DFT results

According to r2SCAN meta-GGA, Th6Ni5Bi8 [I-4] has a shear modulus of 56 GPa and an E of 140 GPa.

According to an index that was given by hand, Ga4BiSb3 [I-42m] (gap: HSE06, wavelength: 365, period: 100, width: 30, height: 150) (remark: a lower bound, with an index that was given by hand) has a wire-grid polarisation extinction ratio for 365 nm light of 67.6 dB.

At the HSE06 hybrid DFT level, BiNbO4 [Pnna] shows a phonon thermal conductivity in the direction of highest conductivity at 300 K from HSE06 Boltzmann transport calculations of 3.30 W m-1 K-1.

According to r2SCAN, from the Fermi surface, SrSc4O6 [Cmcm] has a ⟨ħω_p⟩ of 2.74 eV.

According to r2SCAN meta-GGA, the (11-20) surface of Mg2Au [P6222] (remark: perhaps lowered by a distortion) has a surface energy per unit area of 0.75 J m⁻².

According to r2SCAN meta-GGA, BaYAlTiO6 [Pc] has a ρ of 5.75 g/cm³ and an atomization energy per atom of 6.58 eV/atom.

According to Boltzmann equation in PET-MAD, on a structure that the potential relaxed and DFT didn't, AlGeP [P3m1] (temperature: 300) has a MLIP-BTE ⟨κ_lat⟩ at 300 K of 34.77 W m-1 K-1, a MLIP-BTE lattice thermal conductivity κL in the best-conducting direction at 300 K of 43.00 W m-1 K-1, a lowest directional lattice thermal conductivity at 300 K from the Boltzmann transport equation with a machine-learning interatomic potential of 18.32 W m-1 K-1, a κL anisotropy (max/min) at 300 K from the phonon BTE with an ML potential of 2.35, an average isotopically pure lattice thermal conductivity at 300 K (BTE, machine-learning potential) of 36.79 W m-1 K-1 and a MLIP-BTE average phonon linewidth normalized by frequency at 300 K of 0.37 %.

According to r2SCAN meta-GGA, a (110) slab of LaIrSb3 [Pbcm] has a surface energy per unit area of 0.86 J m⁻².

According to r2SCAN meta-GGA, a (110) slab of K4Zn2Sn12Ge9 [P4_2/mmc] has a surface energy per unit area of 0.66 J m⁻².

According to PBE0, Sr2ZrGeO6 [Fm-3m] (remark: without LO-TO splitting) has a highest Γ-point phonon frequency of 852 1/cm.

According to r2SCAN, for the best-conducting or the mean polarisation, Cu9Al3Ge [P-42m] has a lowest plasmon energy for the most conductive or the average polarisation of 16.25 eV.

At the r2SCAN meta-GGA level, the (100) surface of CaCu3Co4O12 [Im-3] shows a surface energy per unit area of 1.37 J m⁻².

At the DFT (PBEsol) level, LaAl2Si2 [P-3m1] shows a total magnetic moment per atom of 0.00 μB per atom.

At the r2SCAN meta-GGA level, a (100) slab of Zr2Se2S [Fddd] shows a work function φ of 3.98 eV.

According to r2SCAN meta-GGA, AgZn3 [Pmm2] has a majority-minus-minority spin polarisation of the current of 0.00 %, a smallest unscreened plasma frequency for any polarisation direction of 8.55 eV, an ωp (maximum over directions) of 8.81 eV, a resistivity × mean free path (ρλ) of 9.5 10⁻¹⁶ Ω m², a minimum ρλ over the transport axes of 9.5 10⁻¹⁶ Ω m² and a (ρλ)_max (worst axis) of 9.7 10⁻¹⁶ Ω m².

According to r2SCAN+rVV10, a (111) slab of Cs2AuH2I [P4/mmm] has a surface energy per unit area of 0.23 J m⁻².

According to r2SCAN meta-GGA, Ba4YBi2NbO12 [P2/m] has a ρ of 7.04 g/cm³, an energy relative to competing phases of 11 meV per atom and an atomization energy per atom of 5.55 eV/atom.

At the DD-RSH-CAM with spin-orbit coupling level, Mg2ZnO3 [Immm] shows a calculated Eg of 6.52 eV.

At the r2SCAN+U level, NaAlCr4O8 [F-43m] (temperature: 300) (remark: without scattering by spins) shows a r2SCAN+U Boltzmann-transport lattice thermal conductivity κl along the highest-κ direction at 300 K of 24.75 W m-1 K-1, a r2SCAN+U BTE mean phonon thermal conductivity at 300 K neglecting phonon-isotope scattering of 24.87 W m-1 K-1, a lattice thermal conductivity along the a axis at 300 K from the Boltzmann transport equation with r2SCAN+U of 24.75 W m-1 K-1, a b-axis κL at 300 K from the phonon BTE with r2SCAN+U of 24.75 W m-1 K-1 and a r²SCAN+U Boltzmann transport lattice thermal conductivity κ_lat along [001] at 300 K of 24.75 W m-1 K-1.

At the PBEsol, with HSE06's band energies level, CdZnSeS [R3m] shows an acoustic phonon contribution to electron resistivity (to the nearest 5%) of 0.00 %, an electron momentum relaxation time of 56 fs, a best-axis electron mobility from a full-matrix-element calculation of 590 cm² V⁻¹ s⁻¹, a magnitude of the thermoelectric power α for electron doping of 10¹⁸ cm⁻³ within that model of 220 μV K⁻¹, a conduction-band density-of-states mass from the HSE06 band structure of 0.15 m₀ and an ab-plane electron mobility μe for tetragonal, trigonal or hexagonal symmetry of 590 cm² V⁻¹ s⁻¹.

According to HSE06 hybrid DFT, RuGa3 [P4_2/mnm] has a calculated Eg of 0.80 eV.

According to r2SCAN+rVV10, NaAcS2 [I41/amd] has a shear modulus of 25 GPa and an E of 64 GPa.

According to r2SCAN meta-GGA, Bi2SeS2 [Pnma] has a ρ of 6.67 g/cm³, an energy relative to competing phases of 11 meV per atom and an atomization energy per atom of 3.02 eV/atom.

At the r2SCAN meta-GGA level, Ca3LaIr [Pm-3m] (remark: the magnetic order is undecided) shows a total magnetic moment per atom of 0.03 μB per atom.

According to r2SCAN meta-GGA, WO3 [P6] has a formation energy per atom of -2.30 eV/atom. When WO3 (P21/c) is measured, the formation enthalpy is -842.9 kJ/mol.

According to PBE0, NaScTi2O6 [R-3] has a formation energy per atom of -3.13 eV/atom.

According to r2SCAN meta-GGA, CdAs2 [C2221] has a shear modulus of 22 GPa and an E of 56 GPa.

At the r2SCAN meta-GGA level, In2MoO6 [P321] shows a calculated Eg of 2.42 eV.

At the r2SCAN meta-GGA level, VO2 [P2_1/c] shows a shear modulus of 66 GPa and an E of 175 GPa.

At the DFT (PBEsol) level, a (112) slab of Sc3Zn2Al6Ge [Pmmm] shows a surface energy per unit area of 1.49 J m⁻².

At the time-dependent r2SCAN level, W6OsPt [Pm-3] shows an energy loss at the strongest EEL peak by time-dependent density functional theory of 26.7 eV.

At the HSE06 with independent particles level, tetragonal ZrOS (wavelength: 193) shows a HSE06 absorption coefficient at 193 nm of 133.38 per μm and an independent-particle optical dielectric constant from the HSE06 band structure of 8.00.